We ran HSE06@PBE on AlGa₂As₃ (Cm) and found that its calculated minimum direct band gap is 1.500 eV.
We ran DFT-LDA on a (001)-oriented surface of FeB-type titanium monosilicide (9.9 Å thick film) (remark: doubtful: it includes the strain energy of another functional's geometry) and found that its E_surf is 2.83 J m-2.
We ran DFT (PBEsol) on a (010)-oriented surface of BiSbSe₃ (Cc) (14.9 Å thick film) and found that its ionization potential (IP) is 4.84 eV.
We ran DFT (PBE) on the (100) surface of Co2NiSi6 (Immm) (5.7 Å film) and found that its E_surf is 1.63 J m-2.
We ran DFT (PBEsol) on titanium dioxide (P4₂/nmc) and found that its average volume per atom is 9.7 Å3/atom. When TiO2 (P42/mnm) is measured, the volume is 10.39 Å³/atom (diffraction).
When a sheet of NbSeTe (P6₃mc) (3 monolayers) is calculated with SCAN, the DOS within ~0.2 eV of EF is 0.957 states/eV per atom.
When the Cl_O defect in TaK₂SbO₆ (Fm3̄m) (1-in-24 replacement) is calculated with optB88-vdW, the calculated largest spacing between adjacent energy levels near the Fermi level is 1.781 eV and the calculated energy gap between occupied and unoccupied states is 0.000 eV.
We ran DFT (PBE) on the (100) surface of NiZnSn8 (C222) (9.7 Å film) and found that its vacuum work function is 4.24 eV.
When a (010)-oriented surface of AlGaLi₂O₄ (C2/m) (5.8 Å thick film) is calculated with DFT-LDA, the E_vac − E_CBM is 3.52 eV.
When Si₅CGe₄ (Imm2) is calculated with MACE-MPA-0 (machine-learned potential), the K0 is 71 GPa.
We ran optB86b-vdW on CuNi₂Ir (Pmmm) and found that its magnetic moment per atom is 0.07 μB per atom.
We ran PBE+D3(BJ) on a sheet of MoSeTe (R3m) (layer count 1) and found that its mean nearest-neighbour (NN) spacing is 2.600 angstrom, its out-of-plane distance between the outermost atoms is 3.499 angstrom and its lattice parameter a is 3.392 angstrom.
We ran DFT (PBE) on the (10-10) surface of wurtzite CdSe (P63mc) (3.8 Å film) and found that its calculated minimum direct band gap is 1.696 eV. Measurements on bulk CdSe (hexagonal, P63mc) find a band gap of 1.74 eV.
When the neutral Se_Hg defect (next to 1 S and 3 Se) in Hg₂Cd₄SSe₅ (P3m1) (36 atoms per supercell) is calculated with DFT (PBE), the average outward displacement of the defect's nearest neighbors is -0.004 angstrom and the largest atomic shift in the host crystal is 0.440 angstrom.
When a (001)-oriented surface of monteponite (cadmium oxide) (4.7 Å thick film) is calculated with r2SCAN meta-GGA, the mean nearest-neighbour (NN) spacing is 2.337 angstrom, the film thickness (nucleus to nucleus) is 2.360 angstrom and the shortest interatomic distance is 2.337 angstrom.
We ran DFT (PBE) on the Cl_O defect in AuNa₂KO₂ (Pnnm) (doped with 12.5% chlorine) and found that its lattice parameter a is 5.863 angstrom, its b is 10.92 angstrom, its unit-cell edge length c is 3.949 angstrom, its doped-site bond distance d_avg, averaged over the 4 nearest neighbours is 2.772 angstrom and its change in average atomic volume is 10.93 %.
We ran MS2 on a (112̄0)-oriented surface of AlGa₂P₃ (P3m1) (5.7 Å thick film) and found that its ionization potential (IP) is 5.74 eV.
When a (100)-oriented surface of Ga₃Al₂P₅ (I4̄m2) (3.9 Å thick film) is calculated with DFT-LDA, the ionization potential (IP) is 5.96 eV.
We ran DFT (PBEsol) on cubic lithium bismuthide and found that its lattice parameter a is 6.674 angstrom. In the lab, it shows a = 6.708 Å (powder, X-ray diffraction).
When Sb substituting for Zn in CuZnSTe (R3m) (25% Sb) is calculated with r2SCAN meta-GGA, the lattice parameter a is 4.036 angstrom, the unit-cell edge length c is 19.87 angstrom, the doped-site bond distance d_avg, averaged over the 3 nearest neighbours is 2.645 angstrom and the change in average atomic volume is 5.791 %.
We ran r2SCAN meta-GGA on the Sn_Ga defect in copper gallium sulfide (R3̄m) (1-in-7 replacement) and found that its DOS within ~0.4 eV of EF is 0.287 states/eV per atom.
When the neutral v_Al defect in scandium aluminate (R32) (40-atom simulation cell, with respect to the elemental phases) is calculated with DFT (PBEsol), the formation energy E_f is 11.91 eV.
When In₂PSb (Pmn2₁) is calculated with DFT (PBE), the K0 is 46 GPa.
We ran DFT (PBEsol) on the (001) surface of rock-salt VC (Fm-3m) (8.2 Å film) and found that its mean nearest-neighbour (NN) spacing is 1.985 angstrom, its film thickness (nucleus to nucleus) is 6.284 angstrom and its shortest interatomic distance is 1.912 angstrom.